Simulation summary

Na₂CS₃ (C2/c, No. 15) by r2SCAN+SOC -> intrinsic carrier concentration at 900 K 4.5e+16 cm⁻³
Ba4B2ON4 (Cmce), electrons by r2SCAN+SOC -> maximum PF/τ at 300 K 14 ×10¹⁰ W/(m K² s), maximum PF/τ at 600 K 23 ×10¹⁰ W/(m K² s), maximum PF/τ at 900 K 31 ×10¹⁰ W/(m K² s)
RhSeF (P3m1, No. 156) by r2SCAN+rVV10 -> specific heat c_v at 298 K 0.337 kJ/(kg K)
Ag₅(AsO₄)Se (P4/nmm, No. 129) by r2SCAN meta-GGA -> frequency ω of the strongest infrared-active mode 774 cm⁻¹, maximum IR mode intensity 1306 km/mol, infrared intensity sum 4197 km/mol, highest infrared-active longitudinal optical mode frequency 821 cm⁻¹
VOCl (Pmmn, No. 59) by r2SCAN+U+rVV10 -> specific heat c_v at 298 K 0.593 kJ/(kg K)
Cr₂(SO₄)₃ (R3̄, No. 148) by r2SCAN+U -> mean atomic volume 12 Å3/atom; vs experiment: volume 12.30 Å³/atom (diffraction)
Y₃Mg₂VS₈ (R3̄m, No. 166), for T = 300 K by r2SCAN meta-GGA -> intragrain lattice thermal conductivity along a for a grain size of 100 nm 3.1 W/mK, intragranular κ_lat along the b axis (grain size 100 nm) 3.1 W/mK, c-axis lattice thermal conductivity of a single 100 nm grain 2.7 W/mK
Rh3Zn2Sn (P-3m1) by r2SCAN meta-GGA -> superconducting T_c for a Coulomb pseudopotential of 0.10 0.00 K, superconducting T_c for a Coulomb pseudopotential of 0.16 0.00 K